DFT results

Sn₂ReMoS₈ (P3m1, trigonal) by WC (remark: doubtful: it includes the strain energy of another functional's geometry) => formation energy -0.32 eV per atom
ordered ZnS₀.₂Te₀.₈ (R3m, rhombohedral), [112̄0]–[0001] shear strain: +2.25% by HSE06 => theoretical band gap 1.46 eV
Cu₂PSe₄ (I4̄2m, tetragonal) by PBEsol => elastic constant C33 61.49 GPa, elastic constant C44 22.75 GPa, Poisson's ratio (Hill average) 0.343, longitudinal speed of sound in a polycrystal 3.324 km/s, transverse speed of sound in a polycrystal 1.624 km/s, elastic Debye temperature 195.1 K
NbV₃Ni₄ (I4mm, tetragonal) by HSE06 => density of states within about 0.4 eV of the Fermi level 0.552 states/eV per atom, highest zone-centre vibration of the computed cell 317.5 cm⁻¹, energy of mixing from NbNi and VNi in the P4/nmm structure 27.85 meV/atom
B1 zinc sulfide by HSE06 => volume 16.4 Å³ per atom [measured: ZnS (8-layer polytype, P63mc): volume 19.71 Å³/atom (diffraction)]
Ca₂CuInS₄ (I4̄2m, tetragonal) by PET-MAD-S 1.6 (machine-learned potential) => bulk modulus 52 GPa
V₂Zn₅Pt (C222, orthorhombic) by r²SCAN => net magnetic moment 0.52 μB per atom
CsRb₂Au₃Br₆ (C2/m, monoclinic) by HSE06 => theoretical smallest direct gap 4.534 eV
C11b Ti₂Pd by MVS => density of states within about 0.2 eV of the Fermi level 0.603 states/eV per atom, mean Fermi velocity 4.359 10⁵ m/s
Ba₂SrSc (P4mm, tetragonal) by r²SCAN => density 3.408 g/cm³, mean distance to the nearest neighbour 3.850 Å, lattice constant a 4.334 Å, lattice constant c 10.56 Å, mean distance from the Sc site to its 14 nearest neighbours 4.112 Å
rhombohedral lanthanum gallate (R3̄c, rhombohedral), biaxial ε∥ = +2.4%, (0001) plane by r²SCAN => lowest optical phonon at the zone centre (negative if imaginary) 70.99 cm⁻¹, mean electronic relative permittivity 4.694, long-wavelength refractive index (mean over directions) 2.167, birefringence (extraordinary less ordinary index) -0.067
ordered In₀.₄Al₀.₆Sb (R3m, rhombohedral) by PBEsol (remark: doubtful) => lattice thermal conductivity along the c axis at 300 K 8.355 W/(m K)
NaAlSe₂ (R3̄m, rhombohedral) by MACE-MPA-0 (machine-learned potential) => elastic constant C44 21.56 GPa, Poisson's ratio (Hill average) 0.253, longitudinal speed of sound in a polycrystal 4.589 km/s, transverse speed of sound in a polycrystal 2.640 km/s, elastic Debye temperature 315.9 K
BaCu₂Si (R3̄m, rhombohedral) by MACE-MPA-0 (machine-learned potential) => shear modulus (Hill average) 28.90 GPa, Young's modulus (Hill average) 74.01 GPa, elastic constant C11 144.0 GPa, elastic constant C12 47.67 GPa, elastic constant C13 16.51 GPa, elastic constant C33 84.46 GPa
KLaSSe (R3m) by r²SCANh => volume 30.7 Å³ per atom
MgAuCuGa (F4̄3m, cubic) by r²SCAN (remark: without LO-TO splitting) => highest zone-center phonon frequency 261 cm⁻¹